DFT results

We ran GGA-PBEsol on the (100) surface of RhNiAs [P4/nmm] (3.6 Å film) and found that its mean distance to the nearest neighbour is 2.389 Å, its distance between the film's outermost nuclei is 2.068 Å and its shortest distance between two atoms is 2.377 Å.

In experiments on C (graphene, P63/mmc), the work function is 4.6 eV (monolayer). We ran LDA on a 2D form of rhombohedral C [#166] (2 layers) (remark: doubtful) and found that its work function is 4.50 eV.

We ran MS2 on the (110) surface plane of β-CoGa (8.1 Å film) and found that its density of states within about 0.2 eV of the Fermi level is 0.558 states/eV per atom.

When Pb2SeTe [P4mm] is calculated with PET-MAD-S 1.6 (machine-learned potential), the volume is 33.0 Å³/atom.

We ran r²SCAN on the (11-20) surface plane of trigonal PtNi2Si6 [#164] (7.9 Å film) and found that its work function is 4.74 eV.

We ran LDA on a 2D form of rhombohedral BN (3 layers) and found that its cleavage energy is 0.16 J/m2.

We ran optB86b-vdW on a 2D form of monoclinic ordered BiSbSe0.5Te2.5 [#8] (2 layers) (remark: doubtful) and found that its ionization energy is 4.99 eV.

When orthorhombic WNbO4 [#65] is calculated with GGA-PBEsol, the formation energy is -2.26 eV/atom.